Within r2SCAN+SOC, MgHg$_{2}$ZnSe$_{4}$ (magnesium mercury zinc selenide) (space group No. 160) (+2.4% uniaxial strain parallel to [0001]) is found to have a V/N of 27.0 A^3/atom.
Within r2SCAN+SOC, BaAg$_{2}$As$_{2}$ (barium silver arsenide) (space group No. 139) is found to have a V/N of 23.5 A^3/atom. Measurements on BaAg2As2 (I4/mmm) find a volume of 23.02 Å³/atom (295 K, diffraction).
intermetallic Ta$_{2}$CrMn$_{2}$Fe (space group No. 12) was studied in r²SCAN (remark: doubtful), where its enthalpy of formation equals -0.05 eV atom⁻¹.
MnNi5 (space group Cmmm) was studied in HISS (remark: doubtful), where its V/N equals 12.6 A^3/atom.
KAuSe (space group Cmcm) was studied in r²SCAN, where its V/N equals 30.0 A^3/atom. In experiments on it, the volume is 29.27 Å³/atom (diffraction).
HfScB$_{4}$ (hafnium scandium boride) (space group No. 191) (SL with (m, n) = (1, 1)) was studied in PET-OMAD-S (machine-learned potential), where its C$_{44}$ equals 193.0 GPa, its polycrystalline Poisson's ratio ν (Hill average) equals 0.129, its speed of sound (longitudinal, polycrystalline) equals 7.831 km s⁻¹, its transverse acoustic velocity v$_{T}$ in polycrystalline form equals 5.110 km s⁻¹ and its θ$_{D}$ from elastic constants equals 779.6 K.
Within HSE06+D3, SbF$_{3}$ (space group No. 40) is found to have a V/N of 16.5 A^3/atom. In experiments on it, the volume is 16.76 Å³/atom (diffraction).
Within r2SCAN+SOC, Mg3Pd4In2 (space group P-3m1) is found to have a DOS within ~0.2 eV of E$_{F}$ of 0.340 states/eV per atom.
GeS2 (space group P3121) (+1.5% biaxial strain in the (0001) plane) was studied in HSE06, where its perpendicular strain ε$_{⊥}$ along the (0001) normal equals -0.433 %.
Sn$_{2}$Hf$_{2}$Se$_{5}$S$_{3}$ (space group No. 8) was studied in r2SCAN+D3(BJ), where its ρ equals 6.030 g/cm³, its ⟨d$_{NN}$⟩ equals 2.613 angstrom, its cell parameter a equals 25.52 angstrom, its b-axis length equals 3.738 angstrom, its c-axis lattice parameter equals 6.462 angstrom and its conventional-cell β equals 104.1 °.
anti-ReO3 Cu$_{3}$N (+0.75% biaxial strain parallel to (001)) was studied in PET-OMat-S (machine-learned potential), where its energy difference ΔE with respect to the unstrained lattice equals 1.308 meV atom⁻¹ and its average in-plane stress (σ$_{xx}$ + σ$_{yy}$)/2 (tensile > 0) equals 2.017 GPa.
Nb4CN (space group I-4m2) was studied in r²SCAN, where its DOS within ~0.2 eV of E$_{F}$ equals 0.744 states/eV per atom, its directionally averaged bare plasma frequency equals 3.353 eV, its in-plane Drude plasma frequency equals 3.803 eV, its ω$_{p}$ ∥ c equals 2.192 eV, its direction-averaged ρλ equals 12.31 10⁻¹⁶ Ω m² and its ρ$_{0λ}$ within the basal plane equals 9.792 10⁻¹⁶ Ω m².
Within HSE06, intermetallic Sr$_{10}$MgCd (space group No. 139) is found to have a DOS within ~0.4 eV of E$_{F}$ of 0.940 states/eV per atom.
SnTi2S6 (space group C2/m) (on the lattice of SnTi2Se6) was studied in HSE06, where its computed E$_{g}$^dir equals 1.806 eV.
intermetallic Mn$_{3}$Co (space group No. 221) was studied in LDA (remark: doubtful; without LO-TO splitting), where its top zone-centre optical mode equals 234 cm^-1.
YPdCdGe$_{2}$ (yttrium palladium cadmium germanide) (space group No. 119) was studied in MACE-MPA-0 (machine-learned potential), where its bulk elastic modulus equals 90 GPa.